Computed values

formula & symmetry & system & method & remark & result & measured \\
\hline
cubic perovskite SrFeO3 & Pm-3m & +3% uniaxial strain along [001] & TM & - & density of states within about 0.2 eV of the Fermi level 0.224 states/eV per atom; spin polarisation near the Fermi level -26.95 %; largest spin moment on one atom 2.902 μB; energy relative to the unstrained cell 6.952 meV/atom; uniaxial stress, positive in tension 6.521 GPa & unstrained SrFeO3 (cubic perovskite, Pm-3m): ordered moment = 2.7 μB (for Fe, 77 K, stoichiometric, helical order) \\
ordered PbS0.25Se0.25Te0.5 & Pmm2, No. 25 & - & DFT-r2SCAN & - & hole mass (harmonic mean over directions) 0.124 m_e & - \\
Mg2Cu3As & R-3m & - & DFT-r2SCAN & without LO-TO splitting & top optical phonon 287 cm-1 & - \\
Hf2NbAg & P4/mmm, No. 123 & - & DFT-r2SCAN & - & lattice constant a 3.378 Å; lattice constant c 6.936 Å; density 11.70 g/cm³; mean distance to the nearest neighbour 2.929 Å & - \\
SrZn2Y & Fm-3m, No. 225 & - & DFT (LDA) & - & bulk modulus 51 GPa & - \\
ordered Sn0.125Ge0.25Si0.625 & P3m1, No. 156 & - & DFT-r2SCAN & - & lowest optical phonon at the zone centre (negative if imaginary) 50.97 cm⁻¹ & - \\
ordered SnS1.5Te0.5 & C2/m, No. 12 & - & HSE06+D3(BJ) & - & volume 25 Å³/atom & - \\
MgPt2Si2 & C2/m, No. 12 & - & DFT (LDA) & - & density of states within about 0.2 eV of the Fermi level 0.278 states/eV per atom & - \\
CdZn2S3 & Cc, No. 9 & pressure: 8 GPa & BEEF-vdW & - & volume 20 Å³/atom & - \\
SnCdTe2 & P3m1 & -1.5% biaxial strain in the (0001) plane & DFT (LDA) & - & volume 33 Å³/atom & - \\
Cd3HgS4 & P-43m & - & DFT-HSE06 & - & calculated band gap 1.5 eV & - \\
Zr2Ir & I4/mmm, No. 139 & - & DFT-PBEsol & doubtful & electron-phonon coupling constant λ 0.701 & Zr2Ir (tetragonal CuAl2 type, I4/mcm): electron–phonon coupling constant = 0.83 (by McMillan's formula, specific heat and Tc) \\